| Compound | Symmetry | System | Method | Remark | Average volume per atom [A^3/atom] | measured |
|---|---|---|---|---|---|---|
| simple cubic bismuth | Pm3̄m, No. 221 | - | PET-OMat-S (machine-learned potential) | - | 35 | Bi (R-3m): volume = 35.38 Å³/atom (diffraction) |
| CeBaO₂F₂ | R3m, No. 160 | -1% (101̄0) biaxial strain | PBE | - | 17 | - |
| InAuTe₂ | P3m1, No. 156 | - | PBE | - | 35 | - |
| HfTi2V2N5 | R-3m | -1.6% uniaxial strain along [0001] | PBEsol | - | 9 | - |
| ZrHfCa₂S₆ | R3, No. 146 | pressurized to 2 GPa | PBE | - | 23 | - |
| AlIn₂P₂Sb | Imm2, No. 44 | -2% (001) biaxial strain | WC | - | 26 | - |
| alpha-molybdenum ditelluride | - | uniaxial strain ε = +1% along [112̄0] | r²SCAN+rVV10 | - | 26 | unstrained MoTe2 (P63/mmc): volume = 24.96 Å³/atom (diffraction) |
| Ru2GeSi | P21 | +0.8% uniaxial strain along [010] | PBE | - | 14 | - |
| Al₂PAs | P4̄m2, No. 115 | - | r²SCAN+D3(BJ) | - | 21 | - |
| Pb₁₆Al₁₂Mn | Cm, No. 8 | - | PBE | - | 26 | - |
| GaAl₂In₂Y₃N₈ | Cm, No. 8 | uniaxial strain ε = -2.4% along [100] | PET-OMAD-S (machine-learned potential) | - | 12 | - |
| ZnCdSeTe | P3m1, No. 156 | +1% (0001) biaxial strain | LDA | - | 27 | - |
| silicon carbide (SiC) | P3m1, No. 156 | - | PET-OMat-S (machine-learned potential) | - | 11 | SiC (R3m): volume = 10.33 Å³/atom (diffraction) |
| CoAl₂Ru | Fm3̄m, No. 225 | pressurized to 15 GPa | PBE | - | 12 | - |
| GeSi3O8 | C2 | -1.5% uniaxial strain along [010] | RPBE | - | 16 | - |
| Ti₂ZrHfO₈ | C222, No. 21 | uniaxial strain ε = +3% along [010] | PET-MAD-S 1.6 (machine-learned potential) | - | 13 | - |
| KCrF3 | Pm-3m | - | PET-OMat-S (machine-learned potential) | - | 15 | KCrF3 (I4/mcm): volume = 14.69 Å³/atom (diffraction) |
| WZrO₅ | I4mm, No. 107 | - | PBEsol | - | 20 | - |
| PbInAg₆ | P4/mmm, No. 123 | - | LDA | - | 18 | - |
| AlIn₃Y₂N₆ | Cm, No. 8 | - | revTPSS | - | 13 | - |
| GaAl2N3 | P3m1 | - | r2SCAN | - | 11 | - |
| H₂CdGeO₄ | Pm, No. 6 | -1% (001) biaxial strain | MACE-MPA-0 (machine-learned potential) | - | 9 | - |
| FeSi-type RuSi | P213 | - | PET-OMat-S (machine-learned potential) | - | 13 | - |
| Mo₇ZrSi₈ | Pmmm, No. 47 | - | MACE-MPA-0 (machine-learned potential) | doubtful: it relaxed to a cell whose proportions differ from the given one's by over 8% | 15 | - |